cubic Zn<sub>4</sub>TeSe<sub>3</sub> (P-43m, No. 215) (at 4 GPa) was studied in DFT (PBE), where its hole effective mass (harmonic mean over directions) equals 0.216 m_e.
Within GFN1-xTB (tight binding), trigonal In<sub>2</sub>AlP<sub>2</sub>As (P3m1, No. 156) is found to have a C44 of 16.83 GPa, a Poisson's ratio (Voigt–Reuss–Hill average) of 0.347, a Vickers hardness (empirical model) of 3.224 GPa, a longitudinal wave speed c<sub>L</sub> in a polycrystal of 4.550 km s⁻¹, a S-wave velocity of the polycrystalline material of 2.204 km s⁻¹ and a Debye temperature (elastic) of 253.0 K.
BaSrZr2O6 (P4/mmm) was studied in DFT (r2SCAN), where its average electron effective mass equals 0.49 m_e.
B3 AlSb (on the lattice of GaSb) was studied in rev-vdW-DF2, where its bulk modulus K equals 49 GPa. In experiments on unstrained AlSb (zincblende, F-43m), the bulk modulus is 58.2 GPa.
Within GFN1-xTB (tight binding), In8P7As (Cm) (-1% biaxial strain in the (010) plane) is found to have an energy difference ΔE with respect to the unstrained lattice of 1.779 meV/atom and an average in-plane stress (tensile positive) of -1.070 GPa.
monoclinic Ga<sub>5</sub>Al<sub>3</sub>N<sub>8</sub> (Cm, No. 8) (+2.4% biaxial strain in the (001) plane) was studied in DFT (PBE), where its maximum first-shell N–neighbour separation r<sub>max</sub> equals 2.011 angstrom and its (001) out-of-plane strain equals -1.116 %.
monoclinic Fe<sub>2</sub>PtNi (P2/m, No. 10) (-0.75% biaxial strain in the (001) plane) was studied in DFT (PBE), where its lattice parameter a equals 4.433 angstrom, its lattice constant b equals 2.643 angstrom, its cell parameter along the c axis equals 4.540 angstrom, its mass density equals 12.01 g/cm^3, its mean nearest-neighbour distance equals 2.580 angstrom and its d<sub>min</sub>(Fe–first shell) equals 2.580 angstrom.
Hf2Zr3O10 (I4/mmm) (+3% biaxial strain in the (001) plane, other dimensions held) was studied in DFT (PBE), where its average electron effective mass equals 0.91 m_e.
LiAu2 (P-3m1) (+3.6% biaxial strain in the (0001) plane) was studied in DFT-LDA, where its average DOS within approximately ±0.2 eV of the Fermi level equals 0.255 states/eV per atom and its ⟨v<sub>F</sub>⟩ equals 11.51 10⁵ m/s.
Within MACE-MPA-0 (machine-learned potential), orthorhombic Mo<sub>3</sub>Fe<sub>3</sub>Sn<sub>2</sub> (Amm2, No. 38) is found to have a lowest zone-center optical phonon frequency (negative if imaginary) of 31.90 cm⁻¹.
tetragonal KLaHf<sub>2</sub>O<sub>6</sub> (P4/mmm, No. 123) was studied in hybrid DFT (HSE06), where its calculated minimum direct band gap equals 5.199 eV.
Within DFT (r2SCAN), tetragonal SrCaGaTaO<sub>6</sub> (I-4, No. 82) (+2.4% biaxial strain in the (001) plane) is found to have a cell volume per atom of 12 Å3/atom.
Within DFT-LDA, monoclinic As<sub>3</sub>Sb (Pm, No. 6) (at 2 GPa) is found to have a cell volume per atom of 22 Å3/atom.
Within PET-MAD-S 1.6 (machine-learned potential), monoclinic In<sub>2</sub>GaAsSb<sub>2</sub> (C2/m, No. 12) (C2 order with 50% unlike pairs) is found to have a ΔE<sub>f</sub> of 0.0 eV per atom.
trigonal MgZnSe<sub>2</sub> (P3m1, No. 156) was studied in DFT (PBE), where its lattice parameter a equals 4.143 angstrom, its cell parameter along the c axis equals 6.785 angstrom, its mass density equals 4.077 g/cm^3 and its mean nearest-neighbour distance equals 2.510 angstrom.
monoclinic Mg<sub>2</sub>Cd<sub>6</sub>S<sub>3</sub>Se<sub>5</sub> (Cm, No. 8) (-1% biaxial strain in the (001) plane) was studied in DFT (PBE), where its cell volume per atom equals 27 Å3/atom.
Within PBE+D3, ZB GaAs (+3% shear strain between [110] and [001]) is found to have an energy difference ΔE with respect to the unstrained lattice of 3.471 meV/atom and a shear stress of 1.557 GPa.
Within r2SCAN+rVV10, WTiV2S8 (C2/m) is found to have a total magnetic moment per atom of 0.3 μB/atom.
simple cubic Sb was studied in PBE+D3(BJ), where its cell volume per atom equals 29 Å3/atom. When Sb (Pm-3m) is measured, the volume is 31.55 Å³/atom (diffraction).
monoclinic CoPdSi<sub>2</sub> (P2<sub>1</sub>, No. 4) (-4.5% biaxial strain in the (001) plane, other dimensions held) was studied in DFT (PBEsol), where its mean nearest-neighbour distance equals 2.307 angstrom, its d<sub>min</sub>(Pd–first shell) equals 2.363 angstrom and its maximum first-shell Pd–neighbour separation r<sub>max</sub> equals 2.831 angstrom.
monoclinic TiMn<sub>2</sub>P<sub>12</sub> (C2/c, No. 15) was studied in DFT (PBE), where its ΔE<sub>f</sub> equals -0.4 eV per atom.
tetragonal Ca<sub>2</sub>BiTaO<sub>6</sub> (I4/m, No. 87) was studied in DFT (r2SCAN), where its average electron effective mass equals 0.66 m_e.
Within HSE06@PBE, tetragonal In<sub>2</sub>AlP<sub>3</sub> (I-4m2, No. 119) (on the lattice of In2AlAs3) is found to have a calculated band gap of 1.3 eV.
Within PBE+D3(BJ), rhombohedral PbTiCl<sub>6</sub> (R3, No. 146) (remark: doubtful) is found to have an average electron effective mass of 5.77 m_e.
trigonal YGe<sub>2</sub>SbTe<sub>5</sub> (P3m1, No. 156) was studied in hybrid DFT (HSE06), where its calculated band gap equals 0.8 eV.
3C-SiC (+1.2% shear strain between [001] and [110]) was studied in Tersoff (force field), where its energy difference ΔE with respect to the unstrained lattice equals 1.116 meV/atom and its shear stress equals 2.876 GPa.
tetragonal CdSnO<sub>2</sub> (P4mm, No. 99) was studied in PBEsol+D3(BJ), where its ΔE<sub>f</sub> equals -1.1 eV per atom.
An atomically thin sheet of Ge<sub>2</sub>SeTe (+6% biaxial strain in its plane) was studied in r2SCAN+rVV10, where its mean nearest-neighbour distance equals 2.609 angstrom, its out-of-plane distance between the outermost atoms equals 8.764 angstrom, its d<sub>min</sub>(Se–first shell) equals 2.509 angstrom and its maximum first-shell Se–neighbour separation r<sub>max</sub> equals 2.688 angstrom.
Within PBEsol+SOC, rhombohedral GaAlP<sub>2</sub> (R3m, No. 160) (at 1.5 GPa) (remark: doubtful: the k-points may have missed a band edge, or a crossing of bands) is found to have an average electron effective mass of 0.38 m_e.
Within hybrid DFT (HSE06), monoclinic InAl<sub>2</sub>BN<sub>4</sub> (Pm, No. 6) is found to have a calculated band gap of 3.4 eV.
tetragonal ScAsGa<sub>4</sub>Al<sub>2</sub>N<sub>8</sub> (I-4m2, No. 119) (on the lattice of ScInGa4Al2N8) was studied in DFT (PBE), where its mean nearest-neighbour distance equals 1.962 angstrom and its average nearest-neighbor distance at the 4-coordinate As site equals 2.130 angstrom.
Within DFT (PBE), orthorhombic TiTaSi<sub>2</sub> (Immm, No. 71) (remark: doubtful: it includes the strain energy of another functional's geometry) is found to have a ΔE<sub>f</sub> of -0.4 eV per atom.